Simulation summary

At the mBEEF level, GaIn3P2As2 (#156) shows an E_form of -0.32 eV atom⁻¹.
At the HSE06+D3(BJ) level, NbTaO2Br4I2 (#8) (under uniaxial strain of -0.8% in the [001] direction) shows a theoretical band gap Eg of 1.76 eV.
At the r²SCAN+D4 level, LuLa3S4F4 (#44) shows a harmonic mean of the directional hole effective masses of 0.562 m0.
According to r²SCAN, Al5GaP3As3 (#25) has a mass per unit volume of 3.344 g/cm³, a mean nearest-neighbour (NN) spacing of 2.396 Å, an a of 3.942 Å, a cell length b of 11.83 Å, a cell length c of 5.562 Å and an average nearest-neighbor distance at the 4-coordinate As site of 2.442 Å.
According to r²SCAN, Al3In2IrSc3 (#189) has an intrinsic resistivity at 300 K of 23.4 μΩ·cm.
According to r²SCAN, Ba2TiSnSe6 (Fm-3m) has a mass per unit volume of 5.439 g/cm³, a mean nearest-neighbour (NN) spacing of 2.773 Å, an a of 10.38 Å and an average nearest-neighbor distance at the 2-coordinate Se site of 2.594 Å.
At the r²SCAN+D3(BJ) level, BiBaO2Br (#107) shows a lowest q = 0 optical phonon frequency ν_opt (minus sign if imaginary) of 68.00 cm⁻¹, a one-third of the trace of the high-frequency dielectric tensor of 4.668, a directionally averaged long-wavelength refractive index of 2.160 and a birefringence Δn (ne − no) of -0.216.
According to SevenNet-0 (machine-learned potential), Ir7Mn (#225) (remark: not the ground state; without LO-TO splitting) has an ω_max(Γ) of 156 cm⁻¹.
According to r²SCAN, PtNbGe (#186) has a ρλ along the c-axis of 11.96 10⁻¹⁶ Ω m².
According to MACE-MPA-0 (machine-learned potential), AuMgRbS2 (#67) has an average volume per atom of 27.7 Å^3/atom.
At the r²SCAN+SOC level, Zn2Pt2Si (#164) shows a D(E) averaged from about 0.2 eV below to about 0.2 eV above EF of 0.294 states/eV per atom.
At the LDA level, Sn2Zr (#70) shows an E_form of -0.49 eV atom⁻¹.
At the HSEsol level, Ir2GdSi2 (#139) ((001) plane strained biaxially by +2%, remaining dimensions unchanged) shows a D(E) averaged from about 0.4 eV below to about 0.4 eV above EF of 0.246 states/eV per atom, a highest spin moment of any atom of 7.137 μ_B, a total energy per atom referenced to zero strain of 19.78 meV atom⁻¹ and a half-trace of the in-plane stress tensor (compression negative) of 9.335 GPa.
At the HSE06 level, Co3PdGeSi3 (R3) shows an E_form of -0.22 eV atom⁻¹.
According to PBEsol, V2TaN (#12) has an E_form of -0.83 eV atom⁻¹.
At the r²SCAN level, SnCa3F2 (#63) ((001) plane strained biaxially by +1.6%, remaining dimensions unchanged) (remark: doubtful) shows a one-third of the trace of the high-frequency dielectric tensor of 9.246 and a directionally averaged long-wavelength refractive index of 3.041.
At the LDA level, In2Ni (#225) shows a lowest q = 0 optical phonon frequency ν_opt (minus sign if imaginary) of 144.2 cm⁻¹.
At the r²SCAN level, Ti2N (P-3m1) (remark: without LO-TO splitting) shows an ω_max(Γ) of 571 cm⁻¹.
At the r²SCAN level, AcAgOSe (P4/nmm) shows an average electron effective mass of 0.22 m0.
According to PET-OMAD-S (machine-learned potential), Ga2Al3Sb5 (Imm2) has a bulk modulus B of 48 GPa.
According to LDA, NbTi2ZrN4 (#160) (keeping the ZrTi2VN4 lattice) has a theoretical band gap Eg of 0.00 eV.
According to r²SCAN, Ti2W5 (R-3m) (remark: without LO-TO splitting) has an ω_max(Γ) of 279 cm⁻¹.
At the PBEsol level, ZnAgPtPd (#139) shows a lowest q = 0 optical phonon frequency ν_opt (minus sign if imaginary) of 90.34 cm⁻¹.
At the PBEsol level, NbAu3Se2Te2 (#35) (keeping the Ag3NbSe2Te2 lattice) shows a lowest q = 0 optical phonon frequency ν_opt (minus sign if imaginary) of 37.94 cm⁻¹.
According to PET-OMAD-S (machine-learned potential), hexagonal close-packed Ir (remark: without LO-TO splitting) has an ω_max(Γ) of 202 cm⁻¹.
At the PBEsol level, AlBa3N3 (#176) shows an E_form of -0.78 eV atom⁻¹.
At the HSE06 level, Sr2NF (#227) shows an average electron effective mass of 0.37 m0.
At the HSE06 level, Pb2SSe (#141) shows an average volume per atom of 28.0 Å^3/atom.
According to CHGNet 0.3.0 (machine-learned potential), TiSn2O4 (#135) (remark: without LO-TO splitting) has an ω_max(Γ) of 493 cm⁻¹.
As measured, unstrained BiScO3 (C2) has a volume of 13.73 Å³/atom (diffraction). According to PET-OMAD-S (machine-learned potential), BiScO3 (#9) ((001)-plane biaxial strain: +1.5%) has an average volume per atom of 13.7 Å^3/atom.
According to SevenNet-0 (machine-learned potential), BaCdTiSe4 (P4/nbm) (remark: without LO-TO splitting) has an ω_max(Γ) of 309 cm⁻¹.
At the AM05 level, HgMg2BN3 (#194) shows a theoretical band gap Eg of 0.00 eV.